DFT-r2SCAN run on Ta5Si2.25Ga0.75 (space group I4/mcm), configurationally random alloy finished: cell volume per atom = 16 Å^3/atom
DFT-r2SCAN run on PdSi1−xSnx (x = 0.5) (space group Pnma), configurationally random alloy finished: cell volume per atom = 17 Å^3/atom
DFT-r2SCAN run on Ba3V1.3Nb0.7O8 (space group R-3m), configurationally random alloy finished: cell volume per atom = 16 Å^3/atom
r²SCAN+rVV10 run on Sn0.889Hf0.111Se2 (space group P-3m1), random alloy finished: cell volume per atom = 26 Å^3/atom
r²SCAN+rVV10 run on Sc4SbTe4 (space group C2/m) finished: cell volume per atom = 28 Å^3/atom
DFT-r2SCAN run on Ca2CoReO6 (space group P21/c) finished: cell volume per atom = 11 Å^3/atom
DFT-r2SCAN run on Sr2.7Ba0.3V2O8 (space group R-3m), random alloy (remark: The cell didn't keep the structure that is given, since the atoms of one kind of site moved 0.20 Å together, so its values are those of a distorted form) finished: cell volume per atom = 14 Å^3/atom
r²SCAN+rVV10 run on Ba2AsSe3Br (space group Pnma) finished: cell volume per atom = 31 Å^3/atom
DFT-r2SCAN run on Cd3ZnS4 (space group P-43m) finished: cell volume per atom = 24 Å^3/atom
DFT-r2SCAN run on CuAlxB1−xSe2 (x = 0.25) (space group I-42d), configurationally random alloy finished: cell volume per atom = 18 Å^3/atom
DFT-r2SCAN run on MgxZn1−xSiAs2 (x = 0.733) (space group I-42d), configurationally random alloy finished: cell volume per atom = 23 Å^3/atom
r²SCAN+rVV10 run on TlCd2InCl8 (space group C2/m) finished: cell volume per atom = 27 Å^3/atom
DFT-r2SCAN run on Cu2CdSi0.375Ge0.625S4 (space group Pmn21), random alloy finished: cell volume per atom = 20 Å^3/atom
DFT-r2SCAN run on La0.625Bi0.375VO4 (space group I41/amd), random alloy finished: cell volume per atom = 15 Å^3/atom
r²SCAN+rVV10 run on V5Te8 (space group C2/m) finished: cell volume per atom = 25 Å^3/atom
DFT-r2SCAN run on ScInSi2O7 (space group C2/m), configurationally random alloy finished: cell volume per atom = 12 Å^3/atom
DFT-r2SCAN run on CoRhSi (space group Pnma), configurationally random alloy finished: cell volume per atom = 12 Å^3/atom
DFT-r2SCAN run on (InxRh1−x)2O3 (x = 0.75) (space group R-3c), configurationally random alloy finished: cell volume per atom = 12 Å^3/atom
DFT-r2SCAN run on Sc3.75As0.25C3 (space group I-43d), configurationally random alloy finished: cell volume per atom = 13 Å^3/atom
r²SCAN+rVV10 run on Cu2CdSnTeS3 (space group I-42m), random alloy finished: cell volume per atom = 23 Å^3/atom
r²SCAN+rVV10 run on InxAl1−xP (x = 0.246) (space group F-43m), configurationally random alloy finished: cell volume per atom = 22 Å^3/atom
r²SCAN+U run on Ca(VxSc1−x)2O4 (x = 0.125) (space group P21/c), configurationally random alloy finished: cell volume per atom = 12 Å^3/atom
r²SCAN+U run on Ta2V0.75Ni0.25O6 (space group P42/mnm), configurationally random alloy finished: cell volume per atom = 12 Å^3/atom
DFT-r2SCAN run on double perovskite LiBa2OsO6 finished: cell volume per atom = 13 Å^3/atom [observed: volume = 13.31 Å³/atom (diffraction)]